DFT results

HSE06@PBE run on NaLiBi2O6 [R3] finished: theoretical lowest direct bandgap = 1.470 eV
HSEsol run on WO3 [Pm-3m] finished: theoretical lowest direct bandgap = 2.656 eV [experimental value: WO3 (P21/c): smallest direct gap 3.5 eV (direct optical gap, photoelectrochemical)]
HSE06@PBE run on rutile tin dioxide, biaxially strained by +1.5% in the (001) plane, cell otherwise fixed finished: theoretical lowest direct bandgap = 2.068 eV [experimental value: unstrained SnO2 (tetragonal, P42/mnm): band gap 3.6 eV]
GW (G₀W₀@PBE) run on carbon (C) [No. 227], shear strain of +3.6% between the [110] and [001] directions finished: theoretical lowest direct bandgap = 6.736 eV [experimental value: unstrained C (diamond, Fd-3m): smallest direct gap 7.3 eV (298 K)]
HSE06@PBE run on SnPbSe2 [No. 160] finished: theoretical lowest direct bandgap = 1.327 eV
PBEsol run on InGaAl2O6 [P-3m1] finished: theoretical lowest direct bandgap = 2.756 eV
HSE06@PBE run on Sn3HfO8 [No. 121], 2.5 GPa finished: theoretical lowest direct bandgap = 3.740 eV
HSE06@PBE run on Cd2ZnSeTe2 [P3m1] finished: theoretical lowest direct bandgap = 1.144 eV
HSE06 run on PbHfBa2O6 [No. 123], uniaxial strain ∥ [001]: -1.2% finished: theoretical lowest direct bandgap = 2.213 eV
HSE03 run on YAlO3 [R-3c], started as R3c finished: theoretical lowest direct bandgap = 6.621 eV, energy relative to the R-3c phase = 0.00 meV/atom
HSE06@PBE run on Zn3MgO4 [No. 121], (001)-plane biaxial strain: -1.5% finished: theoretical lowest direct bandgap = 2.983 eV [experimental value: Zn3MgO4 (alloy, P63mc): band gap 3.83 eV (film, optical absorption)]
GW (G₀W₀@PBEsol) run on YIn2AlN4 [Pm] finished: theoretical lowest direct bandgap = 1.671 eV
r2SCAN+rVV10 run on cubic boron arsenide finished: theoretical lowest direct bandgap = 3.437 eV [experimental value: smallest direct gap 4.12 eV (zinc blende, 300 K, spectroscopic ellipsometry)]
PBE run on PdPtRb4F12 [No. 166], biaxially strained by -2.4% in the (0001) plane, cell otherwise fixed finished: theoretical lowest direct bandgap = 1.550 eV
HSE06@PBE run on hexagonal cesium cadmium bromide, shear strain of +5.4% between the [11-20] and [1-100] directions finished: theoretical lowest direct bandgap = 3.913 eV [experimental value: unstrained CsCdBr3 (P63/mmc): optical gap 4.1 eV (experimental value quoted from earlier work)]
PBE0@PBE run on ZnP2O6 [C2/c] finished: theoretical lowest direct bandgap = 7.443 eV
MS2 run on Hf2CaBaO6 [No. 123], same cell size and shape as BaPbHf2O6 finished: theoretical lowest direct bandgap = 4.192 eV
HSE06@PBE run on ZnCdS2 [No. 187], P-6m2 symmetry prior to optimization finished: theoretical lowest direct bandgap = 1.853 eV
B3LYP run on TiSiO4 [Cmmm] finished: theoretical lowest direct bandgap = 2.994 eV
PBE run on CsCl-type cesium iodide [No. 221] finished: theoretical lowest direct bandgap = 3.930 eV [experimental value: band gap 6.4 eV (host lattice of activated phosphor)]
HSE06@PBE run on MoW2O9 [No. 164], biaxially strained by +1.5% in the (0001) plane, cell otherwise fixed finished: theoretical lowest direct bandgap = 2.108 eV
PBE run on cadmium selenide (CdSe), isolated sheet (remark: doubtful) finished: theoretical lowest direct bandgap = 1.664 eV
HSE06@PBE run on Sb4Se3Te3 [No. 5] finished: theoretical lowest direct bandgap = 0.982 eV
r²SCAN run on Ta2LuYO8 [No. 3], biaxially strained by +3% in the (001) plane, cell otherwise fixed finished: theoretical lowest direct bandgap = 4.868 eV